Computed values

cubic double perovskite Sr₂CrRuO₆ | r2SCAN+U | theoretical least direct gap: 1.18 eV
beta-GaSe | PBE | theoretical least direct gap: 1.36 eV [lab value: smallest direct gap 1.97 eV (powder, diffuse reflectance)]
hexagonal YSF | HSE06 | theoretical least direct gap: 4.39 eV | density: 3.92 g/cm³ | energy above competing phases: 24 meV/atom [lab value: density 3.93 g/cm³ (hexagonal β, 293 K, directly measured, not X-ray, direct density measurement)]
B₄O₅S (space group C2) | PBE | theoretical least direct gap: 4.93 eV
Sr₂NiPoO₆ (space group Fm3̄m) | r2SCAN+U | theoretical least direct gap: 0.06 eV
Ag₂PbSiS₄ (space group I4̄2m) | HSE06 | theoretical least direct gap: 1.84 eV
monoclinic Ag₃VO₄ | HSE06 | theoretical least direct gap: 2.46 eV
CsYS₂ (space group R3̄m) | HSE06 | theoretical least direct gap: 3.71 eV
Rb2NaScF6 (space group Fm-3m) | HSE06 | theoretical least direct gap: 9.38 eV
Fe(OH)₂Cl (space group C2/m) | r2SCAN+rVV10 | theoretical least direct gap: 2.03 eV
Tl₄Ca₃Mn₂S₇ (space group P3m1) | r2SCAN | theoretical least direct gap: 1.27 eV
NaLi₂P (space group Fm3̄m) | HSE06 | theoretical least direct gap: 3.26 eV
NaAuO2 (space group C2/m) | HSE06 | theoretical least direct gap: 3.42 eV
Ca₂PCl (space group R3̄m) | HSE06 | theoretical least direct gap: 2.55 eV
K₂O (space group I4/mmm) | HSE06 | theoretical least direct gap: 1.13 eV | density: 1.14 g/cm³ | energy above competing phases: 146 meV/atom [lab value: K2O (CaF2 type, Fm-3m): density 2.32 g/cm³]
ilmenite-type MgSnO₃ (space group R3̄) | r2SCANh | theoretical least direct gap: 4.71 eV | density: 5.67 g/cm³ | energy above competing phases: 11 meV/atom